Calculated properties

| compound | space group | measured | theory | volume [Å³ per atom] |
|---|---|---|---|---|
| Ba2ZnV2O8 | P21/c | volume = 15.12 Å³/atom (diffraction) | optB86b-vdW | 15 |
| orthorhombic RuGa2 | Fddd, #70 | - | PBEsol | 14 |
| ErSi | Cmcm | volume = 20.52 Å³/atom (diffraction) | r2SCAN | 21 |
| hexagonal TaSi2 | - | volume = 14.47 Å³/atom (diffraction) | revPBE+D3 | 14 |
| cubic spinel ZnGa2O4 | - | - | RPBE | 11 |
| orthorhombic LiInS2 | - | volume = 22.43 Å³/atom (diffraction) | r²SCAN+D3 | 22 |
| tetragonal WSi2 | I4/mmm | volume = 13.48 Å³/atom (diffraction) | MACE-MPA-0 (a learned potential that was trained on PBE), at its own relaxed structure and not DFT's | 14 |
| pyrochlore Nd2Zr2O7 | - | volume = 13.86 Å³/atom (diffraction) | vdW-DF3-opt2 | 14 |
| zircon-type ErPO4 | - | volume = 11.73 Å³/atom (diffraction) | PBEsol | 12 |
| C14 Laves phase NbFe2 | P6_3/mmc, #194 | - | BLYP | 14 |
| CdCl2-type NiCl2 | R-3m | volume = 20.31 Å³/atom (diffraction) | HSE06 | 23 |
| TiCl4 | P21/c | volume = 29.62 Å³/atom (150 K, diffraction) | r²SCAN+D3 | 29 |